Calculated properties

cubic CsPbCl3 (Pm-3m); PBE0; lattice parameter a 5.705 Å [experimental value: a = 5.61 Å (cubic perovskite)]
B1 lead sulfide; revPBE (remark: negative for an imaginary frequency, though too near zero to be told from a real one; without LO-TO splitting); maximum zone-center phonon frequency (no LO-TO splitting) -1 cm⁻¹ [experimental value: highest zone-centre phonon = 65 cm⁻¹ (at 300 K)]
Cs2AgBiCl6 double perovskite (Fm-3m); PBE0; computed minimum direct energy gap 4.60 eV
spinel iron chromium sulfide (Fd-3m, No. 227); vdW-DF-cx; lattice parameter a 9.770 Å [experimental value: a = 9.966 Å (daubreeite, spinel type, 298 K, X-ray diffraction)]
barium samarium indium selenide Ba<sub>2</sub>SmInSe<sub>5</sub> (Cmc2<sub>1</sub>, No. 36), structure relaxed with r2SCAN+rVV10; B3LYP (remark: 4f levels left out); computed bandgap energy 2.27 eV
rhombohedral potassium iodate (R3m, No. 160); LDA; lattice parameter a 6.045 Å; c-axis length 7.531 Å
Cu2Sb (P4/nmm); HSE06+D3; lattice parameter a 3.897 Å; c-axis length 6.053 Å [experimental value: a = 4, c = 6.1 Å (Cu2Sb type)]
orthorhombic FeLuO<sub>3</sub> (Pnma, No. 62); PBE0; spin moment of iron 3.98 μB [experimental value: FeLuO3 (P63cm): ordered moment = 2.84 μB (for Fe, 6 K, neutron diffraction)]
thallium niobium sulfide Tl<sub>4</sub>Nb<sub>2</sub>S<sub>11</sub> (P-1, No. 2); PBE0; computed bandgap energy 2.77 eV
Sr2CaWO6 (P21/c); PBE0; enthalpy of formation -2.86 eV per atom
rock-salt sodium chloride (Fm-3m, No. 225); revPBE+D3; low-frequency dielectric constant 5.4 [experimental value: static permittivity = 5.62 (293 K, at 2 MHz)]
γ-cesium lead iodide; PBEsol; enthalpy of formation -1.00 eV per atom [experimental value: formation enthalpy = -538.9 kJ/mol (solution calorimetry in DMSO)]
potassium dimolybdate (P-1, No. 2); BLYP; mean atomic volume 17.8 Å^3/atom [experimental value: volume = 15.79 Å³/atom (diffraction)]
iron aluminate (Fd-3m, No. 227); RPBE; computed bandgap energy 0.09 eV
orthorhombic calcium zirconate; r²SCAN+rVV10; cohesive energy E<sub>coh</sub> 7.00 eV per atom
mullite-type Fe<sub>4</sub>Bi<sub>2</sub>O<sub>9</sub>; vdW-DF3-opt2; mean atomic volume 13.5 Å^3/atom [experimental value: volume = 13.43 Å³/atom (diffraction)]
double perovskite tricalcium tungstate, structure relaxed at the r²SCAN level; diffusion Monte Carlo; cohesive energy E<sub>coh</sub> 6.00 eV per atom
perovskite KCuF3 (I4/mcm); PBE0; mean atomic volume 13.8 Å^3/atom [experimental value: volume = 13.48 Å³/atom (diffraction)]
sodium metasilicate (Cmc2<sub>1</sub>, No. 36); r²SCAN+D4; computed bandgap energy 4.68 eV
carobbiite (potassium fluoride), structure relaxed at the r²SCAN level; QSGW; computed bandgap energy 13.15 eV [experimental value: band gap = 10.9 eV]
rubidium chlorate (R3m, No. 160); BEEF-vdW; enthalpy of formation -0.74 eV per atom [experimental value: formation enthalpy = -392.4 kJ/mol (298 K)]
rock-salt HfC (Fm-3m); r²SCAN0; mean atomic volume 12.5 Å^3/atom
chalcopyrite silver aluminum sulfide, structure relaxed at the r²SCAN level; HSE06; computed minimum direct energy gap 3.16 eV [experimental value: band gap = 3.19 eV (the energy of the direct band-edge exciton, at 300 K, by thermoreflectance spectroscopy, on a single crystal)]
defect chalcopyrite mercury thiogallate; B3LYP; lattice parameter a 5.711 Å; c-axis length 10.488 Å [experimental value: a = 5.49 Å]